[r2SCAN+D3(BJ)] 2H-S2W (P63/mmc, #194): a = 3.169 Å, length of lattice vector c = 12.40 Å; vs measured: a = 3.153, c = 12.323 Å (2H, X-ray diffraction)
[DFT (PBE)] GaSc2AlO6 (R3): computed VBM–CBM gap = 4.82 eV
[DFT (PBEsol)] fcc Ir (Fm-3m, #225): compression modulus = 391 GPa; vs measured: bulk modulus = 360 GPa (fcc, powder, 298 K, XRD compression EoS fit)
[DFT (PBEsol)] In2Ga4SeS5, sheet (remark: doubtful): ionization energy = 5.97 eV
[SCAN] HfGe3O8 (C2/m) (remark: doubtful: it includes the strain energy of another functional's geometry): ΔH_f = -2.30 eV/atom
[DFT (r2SCAN)] BaGa4Sn(11-20) (P3m1, #156), 4.8 Å film: computed VBM–CBM gap = 0.00 eV
[hybrid DFT (HSE06)] CoCrFeO6Sc (R3, #146): largest on-site spin moment = 3.999 Bohr magnetons
[DFT (PBEsol)] LiAl (I41/amd), neutral Al-on-Li antisite, under -0.75% of biaxial strain in the (001) plane, 32-atom cell, Al-rich: defect formation energy = 0.70 eV
[DFT (r2SCAN)] HfZrNb2N4 (Pmm2): mass per unit volume = 9.477 g/cm³, mean nearest-neighbour (NN) spacing = 2.224 Å, mean interatomic distance between hafnium and its 6 nearest neighbouring atoms = 2.264 Å, mean interatomic distance between zirconium and its 6 nearest neighbouring atoms = 2.283 Å
[DFT (PBEsol)] hexagonal FeTe(11-20) (P63/mmc, #194), 6.0 Å film: E_surf = 0.96 J m-2
[DFT (PBEsol)] B4HfSc (Immm, #71): N(E) within ~0.4 eV of E_F = 0.194 states/eV per atom, Hill-averaged shear modulus G_H = 236.8 GPa, Young's modulus E in the Hill approximation = 531.6 GPa, highest zone-center phonon frequency of the computed cell = 825.5 cm⁻¹, direction-averaged Drude plasma frequency = 5.395 eV, ρ × λ (directional average) = 12.67 10⁻¹⁶ Ω m²
[PBE+D3(BJ)] MoNbSe8W2 (Pmm2, #25): ΔH_f = -0.66 eV/atom
[HSE06@PBE] ClIn(001) (Cmcm, #63), 6.8 Å film: electron affinity (EA) = 2.96 eV
[hybrid DFT (HSE06)] MgZnPI (P3m1), (11-20) surface, 6.4 Å film: electron affinity (EA) = 3.21 eV
[r2SCAN+rVV10] ZrP2 (Pnma), (010) surface, 3.5 Å film (remark: doubtful: it includes the strain energy of another functional's geometry): E_surf = 1.26 J m-2
[DFT (PBEsol)] CGeSi2(010) (Cm, #8), 3.4 Å film: E_surf = 0.90 J m-2
[DFT (PBE)] HfTi2N3 (Immm): a = 3.089 Å, b = 4.361 Å, length of lattice vector c = 9.264 Å
[PBE+D3(BJ)] MoS4W (Pm, #6), 2D sheet, 2 layers: computed VBM–CBM gap = 1.21 eV; vs measured: MoS4W (alloy, P63/mmc): band gap = 2.2 eV (1 layer, 300 K, scanning tunnelling spectroscopy)
[DFT (PBE)] Si3Ge (P-4m2): Θ_D (elastic) = 524.9 K
[r2SCAN+rVV10] CsCl-type FeV(110), 16.1 Å film (remark: doubtful): computed VBM–CBM gap = 0.00 eV
[DFT-LDA] AsCd2I (P3m1, #156), 2D sheet, 2 layers: computed VBM–CBM gap = 0.00 eV
[DFT (PBEsol)] MgO6V2 (C2/m, #12), N(O) (3-fold site), 8.33% N: a = 10.05 Å, b = 3.460 Å, length of lattice vector c = 7.055 Å, mean dopant–nearest-neighbour distance = 1.734 Å, change in cell volume per atom = 2.982 %
[DFT-LDA] Cs2I6PbSn (Pmc21, #26): ΔH_f = -1.30 eV/atom
[DFT (PBEsol)] NbO5Ta (Pm, #6), Mo(Ta), 1 in 4: M_tot per cell = 1 Bohr magnetons, largest on-site spin moment = 0.436 Bohr magnetons
[DFT (r2SCAN)] Co3FeNi3Pt (P-4m2, #115), Cu(Co) (next to 4 Co, 4 Ni and 4 Pt), 1 in 12: N(E) within ~0.4 eV of E_F = 0.772 states/eV per atom, spin polarisation near the Fermi level = -64.44 %, M_tot per cell = 42.19 Bohr magnetons, largest on-site spin moment = 2.987 Bohr magnetons
[DFT (PBE)] N3Nb2Ta, slab model of the (10-10) surface, about 7 Å thick ({11-20} on the underlying hexagonal axes), with As for the outermost N: computed VBM–CBM gap = 0.00 eV
[r2SCAN+D3(BJ)-ATM] LuAu3Al7 (R-3c), Cd substituting for Au, 1 in 12 (remark: doubtful: it includes the strain energy of another functional's geometry): ΔE_sub = 2.07 eV
[BLYP] Fe2O14P4Sr (P-1, #2) (remark: not the ground state): largest on-site spin moment = 4.032 Bohr magnetons
[DFT (PBEsol)] PbWO4 (C2/c), neutral W-on-Pb antisite, 24-atom cell: computed widest DOS gap near the Fermi level E_F = 1.884 eV, computed energy gap between occupied and unoccupied states = 0.096 eV; vs measured: undoped PbWO4 (scheelite, I41/a): band gap = 3.9 eV
[DFT (PBEsol)] GePd4Pt2Si2(110) (Amm2, #38), 6.9 Å film: vacuum work function = 4.74 eV
[DFT (r2SCAN)] Mg3O8Zn5 (Cm, #8), Ag(Zn) (site 4 of 4), 1 in 10: ΔE_sub = 4.23 eV
[PET-MAD-S 1.6+D3(BJ) (machine-learned potential)] S3SeSn2 (Cm, #8), 2D sheet, 2 layers: energy of cleavage = 0.31 J m-2